Calculated properties

crystal & space group & case & functional & remark & result & observed \\
\hline
ruthenium monosilicide & P6$_3$/mmc, hexagonal & relaxed from the NiAs structure type & LDA & - & density of states within about 0.2 eV of the Fermi level 0.530 states/eV per atom; energy relative to the P213 structure 267.6 meV/atom & - \\
hafnium zirconium titanium silicide (Hf$_2$ZrTiSi$_4$) & Pm, monoclinic & - & PBE & - & density of states within about 0.2 eV of the Fermi level 0.273 states/eV per atom & - \\
nickel indium arsenide (Ni$_6$InAs) & P4/mmm, tetragonal & under biaxial strain of +1.2% in the (100) plane & WC & doubtful & density of states within about 0.2 eV of the Fermi level 0.594 states/eV per atom & - \\
NiPt & R-3m & +2% biaxial strain in the (0001) plane & PBE & - & density of states within about 0.2 eV of the Fermi level 1.497 states/eV per atom; mean Fermi velocity 3.133 10⁵ m/s; spin polarisation near the Fermi level -65.25 %; largest spin moment on one atom 0.789 μB; mean in-plane stress, positive in tension 7.285 GPa & unstrained Ni0.5Pt0.5 (alloy, Fm-3m): ordered moment 0.28 μB (for Ni, magnetic diffuse neutron scattering) \\
PdAgSn8 & C222 & - & LDA & - & density of states within about 0.2 eV of the Fermi level 0.455 states/eV per atom & - \\
δ-WN & P-6m2 & +1.5% biaxial strain in the (0001) plane & PBE & - & density of states within about 0.2 eV of the Fermi level 0.515 states/eV per atom; mean Fermi velocity 6.927 10⁵ m/s; energy relative to the unstrained cell 8.270 meV/atom; mean in-plane stress, positive in tension 9.042 GPa & - \\
hafnium titanium silicide (HfTiSi$_2$) & Pmc2$_1$, orthorhombic & -1% [010] uniaxial strain & WC & - & density of states within about 0.2 eV of the Fermi level 0.264 states/eV per atom & - \\
palladium zinc tin germanide (Pd$_3$Zn$_3$SnGe) & Pm, monoclinic & under biaxial strain of +1.2% in the (001) plane & PBEsol & - & density of states within about 0.2 eV of the Fermi level 0.301 states/eV per atom; energy relative to the unstrained cell 1.652 meV/atom; mean in-plane stress, positive in tension 1.462 GPa & - \\
FeB-type NiY & - & [010], [001] shear strain component = +3.38% & PBEsol & - & density of states within about 0.2 eV of the Fermi level 0.760 states/eV per atom & - \\
Ni3Sn2Bi2 & C2/m & +0.75% biaxial strain in the (001) plane & LDA & - & density of states within about 0.2 eV of the Fermi level 0.460 states/eV per atom; energy relative to the unstrained cell 1.058 meV/atom; mean in-plane stress, positive in tension 1.130 GPa & - \\
Ni$_2$AgCuAl$_2$ intermetallic & Amm2, orthorhombic & +3.6% equibiaxial strain in (001), other strain components zero & PBE & - & density of states within about 0.2 eV of the Fermi level 0.411 states/eV per atom & - \\
tungsten molybdenum nitride (WMoN$_2$) & Pmm2, orthorhombic & [010], [100] shear strain component = +6.75% & LAK & - & density of states within about 0.2 eV of the Fermi level 0.523 states/eV per atom; mean Fermi velocity 5.349 10⁵ m/s & - \\
CMoNTi$_3$ & Imm2, orthorhombic & uniaxially strained by +3% along [010], zero transverse strain & AM05 & - & density of states within about 0.2 eV of the Fermi level 0.467 states/eV per atom & - \\
bismuth antimonide (Bi$_3$Sb) & Cm, monoclinic & - & r2SCAN+D4 & doubtful & density of states within about 0.2 eV of the Fermi level 0.062 states/eV per atom & - \\
ZrN & F-43m & - & LDA & - & density of states within about 0.2 eV of the Fermi level 0.349 states/eV per atom; mean Fermi velocity 6.645 10⁵ m/s & - \\
corundum V2O3 & R-3c & +4.5% shear strain between [0001] and [1-100] & LDA & doubtful & density of states within about 0.2 eV of the Fermi level 0.457 states/eV per atom; spin polarisation near the Fermi level 6.95 % & - \\
iron nickel boride (FeNi$_3$B$_4$) & Cm, monoclinic & [010], [001] shear strain component = +2.25% & PBEsol & - & density of states within about 0.2 eV of the Fermi level 0.389 states/eV per atom; spin polarisation near the Fermi level 19.15 %; largest spin moment on one atom 0.429 μB; energy relative to the unstrained cell 1.963 meV/atom; shear stress 3.574 GPa & - \\
CoGeNiSi & P2$_1$, monoclinic & +2.4% [100] uniaxial strain & LDA & - & density of states within about 0.2 eV of the Fermi level 0.491 states/eV per atom & - \\
Mo$_6$PtAl intermetallic & Pm-3, cubic & +2% [001] uniaxial strain & PBE & doubtful & density of states within about 0.2 eV of the Fermi level 0.618 states/eV per atom & - \\
niobium platinum selenide (NbPtSe$_4$) & P2/m, monoclinic & - & GFN1-xTB (tight binding) & - & density of states within about 0.2 eV of the Fermi level 1.084 states/eV per atom & - \\
rutile-type palladium(II) fluoride & - & - & PBEsol & - & density of states within about 0.2 eV of the Fermi level 0.766 states/eV per atom & - \\
RuNiAl3 & I4mm & at 2.5 GPa & PW91 & - & density of states within about 0.2 eV of the Fermi level 0.316 states/eV per atom & - \\
Mn4Te3Se & Pm-3m & - & PBE & not the ground state & density of states within about 0.2 eV of the Fermi level 0.614 states/eV per atom; spin polarisation near the Fermi level -23.86 %; largest spin moment on one atom 4.132 μB & - \\
strontium niobium lead oxide (Sr$_2$NbPbO$_6$) & P4/mmm, tetragonal & - & TPSS & - & density of states within about 0.2 eV of the Fermi level 0.057 states/eV per atom & - \\
CMoNNb & P3m1, trigonal & - & PBE & - & density of states within about 0.2 eV of the Fermi level 0.190 states/eV per atom; mean Fermi velocity 3.454 10⁵ m/s & - \\
La$_2$Pd$_2$Pb intermetallic & P4/mbm, tetragonal & - & PBEsol & - & density of states within about 0.2 eV of the Fermi level 0.646 states/eV per atom & - \\
MnCoPdNi intermetallic & Pmm2, orthorhombic & - & r2SCAN & - & density of states within about 0.2 eV of the Fermi level 0.523 states/eV per atom; mean Fermi velocity 4.449 10⁵ m/s; spin polarisation near the Fermi level -46.94 %; largest spin moment on one atom 3.721 μB & - \\
NiAs-type AuSn & - & [0001], [11-20] shear strain component = +4.5% & PBE & - & density of states within about 0.2 eV of the Fermi level 0.342 states/eV per atom; mean Fermi velocity 11.28 10⁵ m/s; energy relative to the unstrained cell 3.482 meV/atom; shear stress 1.087 GPa & - \\
ReSSe & R3m, rhombohedral & - & optB88-vdW & - & density of states within about 0.2 eV of the Fermi level 0.980 states/eV per atom; mean Fermi velocity 2.380 10⁵ m/s & - \\
Hf2W2N5 & C2/m & +4.5% biaxial strain in the (001) plane & SCAN & - & density of states within about 0.2 eV of the Fermi level 0.236 states/eV per atom & - \\
B$_2$NSb & R3m, rhombohedral & - & SCAN & - & density of states within about 0.2 eV of the Fermi level 0.181 states/eV per atom; mean Fermi velocity 4.337 10⁵ m/s & - \\
IIn$_4$SSe$_2$ & Cm, monoclinic & - & rev-vdW-DF2 & - & density of states within about 0.2 eV of the Fermi level 0.482 states/eV per atom & - \\